DFT results

At the HSE06@PBE level, a neutral S monovacancy in a sheet of Mo2 S6 W1 (36 atoms per supercell) shows an electron affinity (EA) of 4.22 eV. According to DFT (PBE), the (11-20) surface of greenockite (cadmium sulphide) (8.4 Å thick film) has an electron affinity (EA) of 4.30 eV. As measured, CdS (P63mc) has an electron affinity of 4.5 eV. According to DFT (r2SCAN), the (110) surface of zinc-blende gallium arsenide (6.0 Å thick film) has an electron affinity (EA) of 4.77 eV. Experiment gives the (110) surface of GaAs (F-43m) an electron affinity of 4.07 eV (single crystal, (110) face, photoelectric threshold minus gap). According to DFT (PBEsol), the (110) surface of thortveitite-type cadmium pyroarsenate (11.1 Å thick film) has an electron affinity (EA) of 5.58 eV. According to DFT (PBE), the (001) surface of rutile-type zirconium dioxide (4.8 Å thick film) has an electron affinity (EA) of 2.10 eV. In the lab, ZrO2 (phase not stated) shows an electron affinity of 2.5 eV. At the PBE0@PBE level, an isolated sheet of Cd1 P1 Se3 (space group R-3) (1L) shows an electron affinity (EA) of 3.61 eV. At the rSCAN level, the (100) surface of ordered Ga0.4Al0.6As (space group I-4m2) (4.1 Å thick film) shows an electron affinity (EA) of 3.72 eV. According to hybrid DFT (HSE06), the (110) surface of orthorhombic tridymite (silica) (space group C2221) (4.4 Å thick film) has an electron affinity (EA) of 2.40 eV. Measurements on SiO2 (phase not stated) find an electron affinity of 0.9 eV. According to PBEsol+D3, an isolated sheet of Bi1 S1 Sb1 Te2 (space group R3m) (1L) (remark: doubtful) has an electron affinity (EA) of 4.37 eV. At the DFT (PBEsol) level, the (010) surface of Y2Hf2O7 (space group C2/m) (4.7 Å film) shows an electron affinity (EA) of 1.91 eV. According to DFT (r2SCAN), the (100) surface of ordered PbSe0.8Te0.2 (space group C2/m) (12.6 Å thick film) has an electron affinity (EA) of 3.84 eV. According to DFT (LDA), an isolated sheet of α-tin monoxide (number of layers: 2) has an electron affinity (EA) of 3.52 eV. In experiments on SnO (P4/nmm), the electron affinity is 3.8 eV (printed film about 4 nm thick, UPS). According to LAK, the (110) surface of chalcopyrite BeSiAs2 (space group I-42d) (11.3 Å film) has an electron affinity (EA) of 4.63 eV. According to revPBE+D3(BJ), the (11-20) surface of alpha-alane (AlH3) (11.2 Å thick film) has an electron affinity (EA) of 4.93 eV. At the DFT (LDA) level, a sheet of MgSn2GeO4 (space group Pm) (1 layer) (remark: doubtful) shows an electron affinity (EA) of 2.47 eV. According to vdW-DF-cx, an isolated sheet of orthorhombic germanium monosulfide (space group Pnma) (1L) has an electron affinity (EA) of 3.33 eV. When GeS (Pnma) is measured, the electron affinity is 4.11 eV (photoemission ionisation energy minus band gap). According to DFT (PBEsol), the (010) surface of M'-yttrium tantalate (16.3 Å thick film) has an electron affinity (EA) of 3.57 eV. According to revPBE, the (0001) surface of α-Ga2O3 (space group R-3c) (4.5 Å film) has an electron affinity (EA) of 3.67 eV. Measurements on Ga2O3 (C2/m) find an electron affinity of 4 eV (approximate). At the DFT (PBE) level, the (11-20) surface of Bi2 Ca1 Zr1 (space group R-3m) (4.3 Å thick film) shows an electron affinity (EA) of 3.68 eV. At the rSCAN level, the (110) surface of zinc-blende SiGe (space group F-43m) (21.8 Å film, hydrogen-capped) shows an electron affinity (EA) of 3.62 eV. At the PBE+D3(BJ) level, the (11-20) surface of Cu2AlGaO4 (space group P-3m1) (5.9 Å film) shows an electron affinity (EA) of 3.92 eV. According to DFT (r2SCAN), the (11-20) surface of As2 Ga3 In1 Sb2 (space group P3m1) (8.6 Å thick film) has an electron affinity (EA) of 3.81 eV. At the r²SCAN+rVV10 level, an isolated sheet of Bi1 Sb1 Se1 Te2 (space group P2/m) (1L) shows an electron affinity (EA) of 4.40 eV. According to vdW-DF-cx, the (0001) surface of ilmenite CdSnO3 (space group R-3) (20.0 Å film) has an electron affinity (EA) of 4.98 eV.